Formula  Symmetry  System  Method  Result  experiment
monoclinic W<sub>2</sub>TiTaO<sub>8</sub>  Cm  on the lattice of W2TiVO8  r²SCAN  density of states N(E) averaged over approximately E<sub>F</sub> ± 0.4 eV 0.169 states/eV per atom  -
trigonal ZrTi<sub>2</sub>N<sub>3</sub>  P-3m1  -0.75% uniaxial strain along [0001]  rev-vdW-DF2  density of states N(E) averaged over approximately E<sub>F</sub> ± 0.2 eV 0.364 states/eV per atom; strain-induced change in total energy 0.587 meV/atom; σ (uniaxial, tension positive) -2.583 GPa  -
Li8WO6  R-3  -  PBEsol  cell volume per atom 8.5 Å3/atom  -
W3Mo2C5  Cm  -0.75% biaxial strain in the (100) plane  SevenNet-0 (machine-learned potential)  cell volume per atom 10.5 Å3/atom  -
orthorhombic CuTaS<sub>3</sub>  Pnma  +1.5% biaxial strain in the (001) plane, other dimensions held  HSE06  computed bandgap energy 1.14 eV  CuTaS3 (Pnma): optical gap = 1.0 eV (roughly, at an unstated temperature, by diffuse reflectance, on a powder)
SnSiC2  R3m  -  PBEsol  orientationally averaged effective hole mass (harmonic average) 0.405 m0; arithmetic mean of the Voigt and Reuss shear moduli 117.1 GPa; Hill-averaged Young's modulus 285.4 GPa; C11 342.4 GPa; C12 88.97 GPa  -
chalcopyrite cadmium tin phosphide  -  -  PBEsol  computed E<sub>g</sub>^dir 0.364 eV  band gap = 1.17 eV
orthorhombic Sr<sub>2</sub>SBr<sub>2</sub>  Ibam  -  PBE  conduction-band effective mass 0.38 m0  -